Calculated properties

| Compound | Symmetry | System | Functional | Remark | Mean atomic volume [Å³/atom] | lab value |
|---|---|---|---|---|---|---|
| MnTe | Cmcm | - | MACE-MPA-0 (machine-learned potential) | doubtful: it relaxed to a cell whose proportions differ from the given one's by over 8% | 23.9 | MnTe (P63/mmc): volume 25.20 Å³/atom (diffraction) |
| Co7Cu | C2/m | +0.5% uniaxial strain along [001] | MACE-MPA-0 (machine-learned potential) | - | 11.1 | - |
| Be | P42/mnm | - | DFT-r2SCAN | - | 8.0 | Be (P63/mmc): volume 8.11 Å³/atom (diffraction) |
| ZrSi2O6 | #21 | - | DFT-PBEsol | - | 17.2 | - |
| CoPt | #221 | - | DFT-PBE | - | 13.6 | CoPt (P4/mmm): volume 13.34 Å³/atom (diffraction) |
| Sn2GeSiO8 | #35 | - | SevenNet-l3i5 (machine-learned potential) | - | 10.6 | - |
| WSSe | #164 | (0001) biaxial strain, ε = +1.5% | PET-OMat-S+D3(BJ) (machine-learned potential) | - | 19.2 | - |
| NdFe2Ni6Ge3 | C2/c | - | DFT-PBE | - | 13.4 | - |
| La2AuAl3Si3 | #38 | under 1 GPa pressure | MACE-MPA-0 (machine-learned potential) | - | 21.8 | - |
| Y2GeSiO7 | Cm | - | DFT-PBEsol | - | 13.5 | - |
| BiFeTa2O8 | Cm | +2% uniaxial strain along [010] | DFT-PBEsol | - | 12.8 | - |
| simple cubic bismuth | - | - | PET-MAD-S 1.6 (machine-learned potential) | - | 34.5 | Bi (R-3m): volume 35.39 Å³/atom (diffraction) |
| Mn3Sn | #194 | antiferromagnetic order between adjacent (0001) planes | DFT-PBE | - | 14.3 | - |
| gallium nitride | - | under uniaxial strain of -1% in the [0001] direction | DFT-PBEsol | - | 11.3 | unstrained GaN (P63mc): volume 11.52 Å³/atom (diffraction) |
| B2 cobalt aluminide | #221 | (001) biaxial strain, ε = +0.5% | CHGNet 0.3.0 (machine-learned potential) | - | 11.7 | - |
| tetragonal dimolybdenum nitride | - | (001) biaxial strain, ε = +2.4% | DFT-PBEsol | - | 12.1 | unstrained Mo2N (I41/amd): volume 11.76 Å³/atom (diffraction) |
| cubic cesium tin chloride | #221 | - | MS2 | - | 34.3 | volume 33.35 Å³/atom (diffraction) |
| Heusler MnRu2Si | Fm-3m | - | DFT-PBE | - | 12.9 | - |
| HfW5N6 | #12 | - | DFT-PBE | - | 11.0 | - |
| GeSi3O8 | #5 | (100) biaxial strain, ε = -2% | rigid-ion Morse (force field) | - | 13.9 | - |
| In4Se3S | #156 | - | DFT (LDA) | - | 27.4 | - |
| GaSc4N5 | #87 | - | PET-OMat-S (machine-learned potential) | - | 11.3 | - |
| InGa3Al2Sb6 | #156 | - | DFT-PBEsol | - | 29.8 | - |
| Li2BiSbS4 | Pmma | at 0.5 GPa | DFT (LDA) | - | 20.1 | - |
| InGaMgO4 | #160 | (0001) biaxial strain, ε = +1.5% | DFT-PBEsol | - | 11.9 | - |
| NaTlNi2O3 | #19 | - | PBE+U | - | 13.6 | - |
| WMoS3Te | #156 | (0001) biaxial strain, ε = +1.5% | PBE+D3(BJ) | - | 19.3 | - |
| GaAlNSb | #156 | - | DFT-PBEsol | - | 17.9 | - |
| GdZrPt6 | #194 | - | PBE+U | - | 17.2 | - |
| B2 MgSc | #221 | under uniaxial strain of -1% in the [110] direction | r2SCAN+rVV10 | - | 23.0 | - |
| TiV2MoN4 | #164 | ordering with P-3m1 symmetry, 18% of pairs unlike | GFN1-xTB (tight binding) | - | 9.0 | - |
| MgHfZr2 | Pmm2 | at 2 GPa | PET-MAD-S 1.6 (machine-learned potential) | - | 21.9 | - |